DFT results

compound, space group, case, experiment, functional, remark, result
Li2ZnTi3O8, P213, "+1.6% biaxial strain in the (001) plane, other dimensions held", -, HSE06, -, computed min. direct gap 4.949 eV
monoclinic Cu2HfSSe2, "C2/m, no. 12", -, -, GGA-PBEsol, -, computed min. direct gap 0.637 eV
orthorhombic In2Os, "Fddd, no. 70", -, -, HSE06, -, computed min. direct gap 1.244 eV
monoclinic CsH2O8P2Sc, "P21/c, no. 14", +4.5% uniaxial strain along [100], -, HSE06, -, computed min. direct gap 6.863 eV
tetragonal O5Sc2Sr2, "P4/mmm, no. 123", -, -, vdW-DF2, -, computed min. direct gap 2.061 eV
Al5B2P2As5, R3m, +1% biaxial strain in the (0001) plane, -, vdW-DF-C09, -, computed min. direct gap 0.437 eV
NaCuHgSiS4, I-4, -, -, HSE12s, -, computed min. direct gap 2.207 eV; hole eff. mass (directional harmonic avg.) 1.465 m₀
trigonal CdHgSSe, "P3m1, no. 156", -, -, HSE06, -, computed min. direct gap 0.780 eV; hole eff. mass (directional harmonic avg.) 0.209 m₀
monoclinic lanthanum oxyorthosilicate (La2SiO5), "C2/c, no. 15", "+3% biaxial strain in the (001) plane, other dimensions held", -, AM05, -, computed min. direct gap 4.087 eV
Cd2Sn3S3Se2, R-3m, -, -, HSE06, -, computed min. direct gap 0.604 eV
orthorhombic Cd3STe2, "Imm2, no. 44", -1% biaxial strain in the (001) plane, -, DD-RSH-CAM, -, computed min. direct gap 1.395 eV
C18H8B2N4O4, P-1, at 3 GPa, -, HSE06+D3(BJ), -, computed min. direct gap 1.512 eV
rhombohedral silver aluminate (AgAlO2), "R-3m, no. 166", on the lattice of AgGaO2, -, MN12-SX, -, computed min. direct gap 4.653 eV
monoclinic zirconium germanate (ZrGeO4), "Cm, no. 8", -, -, DD-r2SCANH, -, computed min. direct gap 6.020 eV
AsCl5, P21/c, on the lattice of SbCl5, -, LDA, -, computed min. direct gap 0.966 eV
monoclinic C10H10F6ClN2P, "C2/m, no. 12", -, -, HSE06+D3, doubtful: the cell may not be fully relaxed, computed min. direct gap 5.490 eV
Cu2ZnSiS4, Pmn21, +3% uniaxial strain along [010], "unstrained Cu2ZnSiS4 (wurtz-stannite, Pmn21): smallest direct gap = 3.32 eV (300 K)", GGA-PBEsol, -, computed min. direct gap 1.338 eV
2H-WTe2, P63/mmc, +1.5% uniaxial strain along [11-20], -, MN12-SX, -, computed min. direct gap 1.281 eV; median energy of optical transitions 3.933 eV
monoclinic C4H6N6O3, "C2/c, no. 15", -2.4% biaxial strain in the (001) plane, -, HISS, -, computed min. direct gap 3.714 eV
orthorhombic Cd4OS3, "Pmn21, no. 31", -3% uniaxial strain along [100], -, LC-ωPBE, -, computed min. direct gap 6.629 eV
trigonal H6MgPbSr, "P3m1, no. 156", on the lattice of BaSrMgH6, -, HSE06, -, computed min. direct gap 3.275 eV; polycrystalline shear modulus in the Voigt-Reuss-Hill approximation 15.65 GPa; modulus of elasticity (Hill average) 37.68 GPa; elastic stiffness coefficient c11 54.95 GPa; elastic stiffness coefficient c12 8.32 GPa; elastic stiffness coefficient c13 6.64 GPa
monoclinic tellurium dioxide (TeO2), "C2/c, no. 15", -, "TeO2 (alpha-TeO2 (paratellurite), P41212): smallest direct gap = 3.79 eV (powder, diffuse reflectance spectroscopy)", DD-RSH-CAM, -, computed min. direct gap 5.546 eV
tetragonal B4N5Sc, "I-4, no. 82", -, -, DD-RSH-CAM, -, computed min. direct gap 5.807 eV
rhombohedral Al3O6Y, "R-3, no. 148", -, -, r²SCAN, -, computed min. direct gap 5.848 eV
tetragonal Ca2HfO6Ti, "I4/m, no. 87", +0.8% uniaxial strain along [100], -, HSE06, -, computed min. direct gap 4.583 eV; total energy per atom referenced to zero strain 0.468 meV/atom; uniaxial stress σ (positive in tension) 1.804 GPa
orthorhombic Al2As2GaP, "Imm2, no. 44", "-3% biaxial strain in the (100) plane, other dimensions held", -, PBE0@PBE, -, computed min. direct gap 3.001 eV
rhombohedral GeS10Sb6, "R-3m, no. 166", "+3% biaxial strain in the (0001) plane, other dimensions held", -, HSE06, -, computed min. direct gap 0.929 eV
Al3In2P2Sb3, Cm, on the lattice of Al3In2As2Sb3, -, r2SCAN+D3(BJ), -, computed min. direct gap 0.957 eV
R-niobium pentoxide, "C2/m, no. 12", +2.4% uniaxial strain along [001], "unstrained Nb2O5 (orthorhombic T-phase, Pbam): band gap = 3.42 eV (powder, UV-vis spectroscopy)", GGA-PBEsol, -, computed min. direct gap 2.998 eV
SiS2, I4/mcm, -, -, HSE06+D3, -, computed min. direct gap 4.193 eV; hole eff. mass (directional harmonic avg.) 2.018 m₀
monoclinic Cs5F4H, "C2/m, no. 12", -, -, GGA-PBEsol, -, computed min. direct gap 3.447 eV
monoclinic Ca4MgSe6Sr, "C2/m, no. 12", -, -, LDA, -, computed min. direct gap 2.410 eV